Computed values

Task: estimate the HSE result for Hf2AlN3 in No. 71.
Answer: density of states within about 0.2 eV of the Fermi level 0.192 states/eV per atom

Task: estimate the SCAN result for ordered PbGe0.5Sn0.5 in No. 25.
Answer: density of states within about 0.2 eV of the Fermi level 0.233 states/eV per atom

Q: What does PET-OMat-S (machine-learned potential) give for BaCu3O4 in No. 65?
A: The volume is 15.5 Å³ per atom.
Experiment gives it a volume of 14.80 Å³/atom (diffraction).

Q: What does r²SCAN give for Al2In2SnO8 in No. 12?
A: The static dielectric constant is 8.3.

Task: estimate the DFT-LDA result for TiRuNiAl in No. 216.
Answer: density of states within about 0.2 eV of the Fermi level 0.742 states/eV per atom and mean Fermi velocity 3.280 10⁵ m/s

Task: estimate the r²SCAN result for ordered Y2Hf0.5Zr0.5N3 in No. 12 (-1.2% equibiaxial strain in (001)) (remark: without LO-TO splitting).
Answer: highest zone-center phonon frequency 587 cm⁻¹

Q: What does GGA-PBEsol give for ordered In0.5Ga0.5As in No. 156?
A: The volume is 25.4 Å³ per atom.

Q: What does rev-vdW-DF2 give for ordered Ga0.2Al0.8P0.4As0.6 in No. 119 ([110] axis strained uniaxially by +1.5%)?
A: The energy relative to the unstrained cell is 1.214 meV/atom and the uniaxial stress, positive in tension is 1.197 GPa.

Task: estimate the r²SCAN result for Ba4AgAu3As2P2 in No. 44.
Answer: mean distance from Au to its 3 nearest neighbours 2.607 Å

Q: What does r²SCAN give for InAl2N3 in No. 164 ([1-100] axis strained uniaxially by +3%)?
A: The mean transverse strain is -0.624 %.

Task: estimate the r²SCAN result for Y2CoPtC in No. 123.
Answer: formation energy -0.74 eV per atom

Task: estimate the GGA-PBEsol result for InAlGaP3 in Cc.
Answer: static dielectric constant 12.4

Task: estimate the r2SCAN+D3(BJ) result for LiMgH3 in No. 161 (shear strain of +2.25% between the [11-20] and [1-100] directions) (remark: without LO-TO splitting).
Answer: highest zone-center phonon frequency 1457 cm⁻¹

Q: What does r²SCAN give for AgPbBr3 in No. 6 ((001)-plane biaxial strain: +2.4%, cell clamped out of plane)?
A: The mean distance to the nearest neighbour is 2.828 Å and the shortest distance from Br to its first shell of neighbours is 2.673 Å.

Task: estimate the SOGGA result for Ba2Ca2O2SeTe in No. 156.
Answer: mean electron effective mass 0.32 electron masses

Task: estimate the WC result for Rh2Ni3 in No. 139.
Answer: density of states within about 0.2 eV of the Fermi level 1.671 states/eV per atom, spin polarisation near the Fermi level -27.86 % and largest spin moment on one atom 0.736 μB